Computed values

We ran PBE on ordered PbHf0.5Ti0.5O3 (space group P4/mmm, tetragonal) (remark: doubtful: it includes the strain energy of another functional's geometry) and found that its enthalpy of formation is -2.43 eV atom⁻¹. When Zn3AsSb (space group Pm-3m, cubic) is calculated with AM05, the enthalpy of formation is 0.44 eV atom⁻¹. When CaTaB4C4 (space group P4/m) is calculated with MS2 (remark: doubtful: it includes the strain energy of another functional's geometry), the enthalpy of formation is -0.09 eV atom⁻¹. We ran PBEsol on spinel cadmium aluminate (remark: doubtful: it includes the strain energy of another functional's geometry) and found that its enthalpy of formation is -2.50 eV atom⁻¹. Experimentally, it has a formation enthalpy of -1917 kJ/mol (298 K, Kubaschewski's thermochemical tables). We ran r2SCAN on Ir2NiSi6 (space group I4/mmm, tetragonal) and found that its enthalpy of formation is -0.49 eV atom⁻¹. When La2Ir2Ga3Sb3 (space group Cm) is calculated with rSCAN (remark: doubtful: it includes the strain energy of another functional's geometry), the enthalpy of formation is -0.72 eV atom⁻¹. We ran r²SCAN+D3(BJ) on MoReS4 (space group Cm, monoclinic) and found that its enthalpy of formation is -0.74 eV atom⁻¹. We ran MACE-MPA-0+D3(BJ) (machine-learned potential) on ordered In0.5GaAl0.5O3 (space group Cm, monoclinic) and found that its enthalpy of formation is -2.27 eV atom⁻¹. When In2GaSb3 (space group P3m1, trigonal) is calculated with LDA (remark: doubtful: it includes the strain energy of another functional's geometry), the enthalpy of formation is -0.08 eV atom⁻¹. We ran PBE on Sc4YN5 (space group R-3m, rhombohedral) (remark: doubtful: it includes the strain energy of another functional's geometry) and found that its enthalpy of formation is -1.89 eV atom⁻¹. We ran PBEsol on ordered HfTa1.5Nb0.5C3 (space group Pm, monoclinic) and found that its enthalpy of formation is -0.81 eV atom⁻¹. We ran PET-OMAD-S (machine-learned potential) on TaNb2CN2 (space group Immm, orthorhombic) and found that its enthalpy of formation is -1.03 eV atom⁻¹. When Sr2ZrRuO6 (space group I4/m, tetragonal) is calculated with PBE, the enthalpy of formation is -2.54 eV atom⁻¹. We ran LDA on Li3Hg2SbO6 (space group C2/m, monoclinic) and found that its enthalpy of formation is -1.56 eV atom⁻¹. We ran MS2 on Al2GaAs3 (space group Imm2, orthorhombic) (remark: doubtful: it includes the strain energy of another functional's geometry) and found that its enthalpy of formation is -0.51 eV atom⁻¹. We ran PBEsol on Ba3Sc2O5F2 (space group I4/mmm, tetragonal) and found that its enthalpy of formation is -3.44 eV atom⁻¹.